Computed values

Measurements on bulk Mo (Im-3m) find a band gap of 0 eV (a metal, no gap). optB86b-vdW gives the (110) surface of Mo in Im-3m (6.7 Å film) a calculated band gap of 0.0 eV.

DFT (LDA) predicts that the (11-20) surface of Cd3ZnSe4 in P3m1 (10.5 Å film) has a calculated band gap of 1.4 eV.

DFT (LDA) gives Mg6GaAl3O12 in Cm a calculated band gap of 3.2 eV.

DFT (PBEsol) predicts that the (100) surface of GeSc2Te4 in I-4m2 (11.7 Å film) has a calculated band gap of 0.4 eV.

DFT (PBEsol) predicts that the (110) surface of MnCo3 in Pmmm (8.1 Å film) has a calculated band gap of 0.0 eV.

HSE03 gives a sheet of WMoSe4 a calculated band gap of 1.9 eV.

DFT (PBEsol) predicts that the (11-20) surface of GaVGe2 in P3m1 (6.2 Å film) has a calculated band gap of 0.0 eV.

r2SCAN+rVV10 predicts that a sheet of O1-nickel(IV) oxide (3-layer) has a calculated band gap of 1.4 eV.

Experimentally, bulk CaF2 (fluorite, Fm-3m) has a band gap of 12.0 eV. HSE06@PBE gives the (010) facet of PbCl2-type calcium difluoride (3.6 Å thick film) a calculated band gap of 9.7 eV.

DFT (PBE) gives a (110) film of CuZn (about 8 Å thick, with silver in place of the outermost copper) a calculated band gap of 0.0 eV.

HSE06@PBE predicts that Sn2SiGeO8 in P1 has a calculated band gap of 3.9 eV.

DFT (PBE) predicts that the (10-10) surface of TaNbC2 in R-3m (5.5 Å film) has a calculated band gap of 0.0 eV.